1. gallium aluminum phosphide GaAlP₂ [R3m], -1.5% strain applied along the [11̄00] axis: GGA-PBE lattice constant a 3.854 Å, lattice constant c 19.11 Å, density 3.182 g/cm³, mean distance to the nearest neighbour 2.369 Å, shortest distance from Al to its first shell of neighbours 2.367 Å, longest distance from Al to its first shell of neighbours 2.381 Å
2. scandium magnesium oxide Sc₂MgO₄ [R3m], under 2.5 GPa: GGA-PBEsol lattice constant a 3.370 Å, lattice constant c 25.38 Å, density 3.557 g/cm³, mean distance to the nearest neighbour 2.003 Å, shortest distance from O to its first shell of neighbours 1.951 Å, longest distance from O to its first shell of neighbours 2.199 Å
3. lithium copper cobalt oxide Li₄CuCoO₄ [P2/m], (001)-plane biaxial strain: +0.5%: GGA-PBE lattice constant a 5.310 Å, lattice constant b 2.826 Å, lattice constant c 6.659 Å, density 3.700 g/cm³, mean distance to the nearest neighbour 1.948 Å, shortest distance from Co to its first shell of neighbours 1.901 Å
4. LaTiNO₂ [Pmma]: r²SCAN lattice constant a 5.622 Å, lattice constant b 3.854 Å, lattice constant c 5.683 Å, density 6.279 g/cm³, mean distance to the nearest neighbour 2.082 Å, shortest distance from O to its first shell of neighbours 1.950 Å
5. AlTiGeN [P6̄m2], under 6 GPa: rev-vdW-DF2 lattice constant a 3.016 Å, lattice constant c 15.05 Å, density 4.522 g/cm³, mean distance to the nearest neighbour 2.340 Å, shortest distance from Ti to its first shell of neighbours 1.911 Å, longest distance from Ti to its first shell of neighbours 1.911 Å
6. nickel cobalt silicide NiCoSi₄ [R3̄m], under 1.5 GPa: r²SCAN lattice constant a 3.757 Å, lattice constant c 18.45 Å, density 5.078 g/cm³, mean distance to the nearest neighbour 2.284 Å, mean distance from the Ni site to its 8 nearest neighbours 2.320 Å
7. zinc tantalum chromium oxide Zn₂Ta₂CrO₈ [C2/c]: PBE+U lattice constant a 19.61 Å, lattice constant b 6.004 Å, lattice constant c 5.287 Å, β of the conventional cell 91.40 °
8. barium yttrium manganese oxide BaYMn₂O₅ [P4/mmm]: GGA-PBEsol (remark: not the ground state) lattice constant a 3.876 Å, lattice constant c 7.383 Å, density 6.228 g/cm³, mean distance to the nearest neighbour 2.099 Å, shortest distance from Mn to its first shell of neighbours 1.954 Å, longest distance from Mn to its first shell of neighbours 2.024 Å
9. Ti2C [R-3m]: GGA-PBE lattice constant a 3.086 Å, lattice constant c 14.49 Å, density 4.490 g/cm³, mean distance to the nearest neighbour 2.116 Å
10. CrW₂CN₂ [Amm2], +0.5% strain applied along the [100] axis: GGA-PBEsol lattice constant a 2.776 Å, lattice constant b 2.826 Å, lattice constant c 14.55 Å, density 13.37 g/cm³, mean distance to the nearest neighbour 2.127 Å, shortest distance from C to its first shell of neighbours 2.161 Å
11. Hf₃Si₃N₈ [Imm2], under 8 GPa: r²SCAN lattice constant a 5.654 Å, lattice constant b 6.113 Å, lattice constant c 8.700 Å, density 8.082 g/cm³, mean distance to the nearest neighbour 1.851 Å, shortest distance from Hf to its first shell of neighbours 2.011 Å
12. magnesium cadmium zinc oxide MgCd₂Zn₃O₆ [Cm], under 10 GPa: r²SCAN lattice constant a 12.15 Å, lattice constant b 3.261 Å, lattice constant c 7.724 Å, density 6.050 g/cm³, mean distance to the nearest neighbour 1.965 Å, shortest distance from O to its first shell of neighbours 1.919 Å
13. Bi₂Sb₂Se₃Te₃ [Cm], -3% strain applied along the [010] axis: PBE+D3(BJ) lattice constant a 19.81 Å, lattice constant b 4.084 Å, lattice constant c 7.347 Å, density 7.196 g/cm³, mean distance to the nearest neighbour 2.913 Å, shortest distance from Se to its first shell of neighbours 2.801 Å
14. ZnSiO₃ [Ibam], (001)-plane biaxial strain: -1.5%: GGA-PBEsol lattice constant a 9.231 Å, lattice constant b 10.79 Å, lattice constant c 5.494 Å, density 3.435 g/cm³, mean distance to the nearest neighbour 1.697 Å, shortest distance from O to its first shell of neighbours 1.636 Å; vs observed: unstrained ZnSiO3 (amorphous): density 3.86 g/cm³ (glass)
15. Sc-Zr-Co-In compound ScZrCo₂In [Cmmm], under 5 GPa: DFT-LDA lattice constant a 9.597 Å, lattice constant b 9.857 Å, lattice constant c 3.239 Å, density 7.997 g/cm³, mean distance to the nearest neighbour 2.523 Å, longest distance from Co to its first shell of neighbours 2.755 Å
16. Y-Hf-Co-Hg compound Y₃Hf₃CoHg₂ [Amm2]: GGA-PBEsol lattice constant a 3.473 Å, lattice constant b 14.24 Å, lattice constant c 8.246 Å, density 10.28 g/cm³, mean distance to the nearest neighbour 2.813 Å, shortest distance from Co to its first shell of neighbours 2.496 Å
17. 2H-AlP, +2% strain applied along the [11̄00] axis: GGA-PBE lattice constant a 3.940 Å, lattice constant c 6.360 Å, density 2.281 g/cm³, mean distance to the nearest neighbour 2.388 Å, shortest distance from P to its first shell of neighbours 2.388 Å, longest distance from P to its first shell of neighbours 2.403 Å; vs observed: unstrained AlP (cubic, F-43m): density 2.4 g/cm³ (300 K)
18. Si₅C₃Ge₂ [I4̄m2], (001)-plane biaxial strain: -3%: r²SCAN lattice constant a 3.259 Å, lattice constant c 25.36 Å, density 3.966 g/cm³, mean distance to the nearest neighbour 2.000 Å, shortest distance from Ge to its first shell of neighbours 2.304 Å, longest distance from Ge to its first shell of neighbours 2.308 Å
19. bismuth copper sulfide BiCu₃S₃ [R3̄]: GGA-PBEsol lattice constant a 6.670 Å, lattice constant c 19.68 Å, density 6.516 g/cm³, mean distance to the nearest neighbour 2.392 Å, shortest distance from Bi to its first shell of neighbours 2.831 Å, longest distance from Bi to its first shell of neighbours 2.832 Å; vs observed: BiCu3S3 (wittichenite, P212121): density 6.19 g/cm³
20. rock-salt TaC [Fm-3m]: GGA-PBE lattice constant a 4.479 Å, density 14.26 g/cm³, mean distance to the nearest neighbour 2.239 Å; vs observed: a = 4.456 Å, density 14.48 g/cm³ (theoretical (fully dense))
21. lanthanum scandium iron oxide La₂ScFeO₆ [P4/mmm], under 5 GPa: GGA-PBEsol lattice constant a 3.893 Å, lattice constant c 7.678 Å, density 6.773 g/cm³, mean distance to the nearest neighbour 2.058 Å, mean distance from the Sc site to its 6 nearest neighbours 1.969 Å
22. MnPS₃ [C2/m], (001)-plane biaxial strain: +0.5%: rev-vdW-DF2 lattice constant a 6.023 Å, lattice constant b 10.45 Å, lattice constant c 6.685 Å, density 3.011 g/cm³, mean distance to the nearest neighbour 2.152 Å, shortest distance from S to its first shell of neighbours 2.046 Å; vs observed: MnPS3 (monoclinic layered, C2/m): a = 6.077, b = 10.55, c = 6.805 Å (powder XRD, on the paper's own axes)
23. double perovskite Ba₂ZnOsO₆: GGA-PBE lattice constant a 8.172 Å, density 7.623 g/cm³, mean distance to the nearest neighbour 2.153 Å; vs observed: a = 8.098 Å (double perovskite)
24. SnSiO₄ [Pmn2₁]: GGA-PBE lattice constant a 2.987 Å, lattice constant b 9.188 Å, lattice constant c 4.475 Å, density 5.700 g/cm³, mean distance to the nearest neighbour 1.875 Å, shortest distance from Si to its first shell of neighbours 1.784 Å
25. tungsten molybdenum nitride WMo₂N₃ [C2/m], C2/m ordering, 33% unlike pairs: r²SCAN lattice constant a 12.46 Å, lattice constant b 2.846 Å, lattice constant c 7.558 Å, density 11.51 g/cm³, mean distance to the nearest neighbour 2.168 Å, β of the conventional cell 115.9 °
26. niobium vanadium oxide NbVO₄ [Pmn2₁]: GGA-PBEsol lattice constant a 2.982 Å, lattice constant b 9.366 Å, lattice constant c 4.674 Å, density 5.287 g/cm³, mean distance to the nearest neighbour 1.917 Å, shortest distance from Nb to its first shell of neighbours 1.864 Å
27. barium strontium titanium oxide BaSrTi₂O₆ [Fm3̄m]: GGA-PBEsol lattice constant a 7.865 Å, density 5.690 g/cm³, mean distance to the nearest neighbour 2.129 Å
28. niobium nitride NbN [Fm3̄m]: GGA-PBE lattice constant a 4.419 Å, density 8.230 g/cm³, mean distance to the nearest neighbour 2.209 Å; vs observed: a = 4.385 Å (cubic, combustion-synthesized powder), density 8.4 g/cm³ (fcc, 298 K)
29. vanadium aluminum oxide VAl₃O₆ [R3]: GGA-PBE lattice constant a 4.888 Å, lattice constant c 13.30 Å, density 4.125 g/cm³, mean distance to the nearest neighbour 1.888 Å
30. niobium tungsten selenide NbW₃Se₈ [Pmm2]: r²SCAN+D3(BJ) lattice constant a 3.339 Å, lattice constant b 12.94 Å, lattice constant c 5.786 Å, density 8.480 g/cm³, mean distance to the nearest neighbour 2.537 Å, shortest distance from Se to its first shell of neighbours 2.522 Å
31. Sb₂Te₃ [R3̄m], under 6 GPa: PBE+D3(BJ) lattice constant a 4.088 Å, lattice constant c 29.06 Å, density 7.421 g/cm³, mean distance to the nearest neighbour 2.962 Å, shortest distance from Te to its first shell of neighbours 2.939 Å, longest distance from Te to its first shell of neighbours 3.054 Å; vs observed: Sb2Te3 (R-3m) at ambient pressure: a = 4.268, c = 30.463 Å (powder, XRD Rietveld refinement), density 6.488 g/cm³
32. TiTaSiGe [Pmmm], (001)-plane biaxial strain: -1%: GGA-PBE lattice constant a 3.575 Å, lattice constant b 4.618 Å, lattice constant c 7.649 Å, density 8.666 g/cm³, mean distance to the nearest neighbour 2.603 Å, shortest distance from Ti to its first shell of neighbours 2.586 Å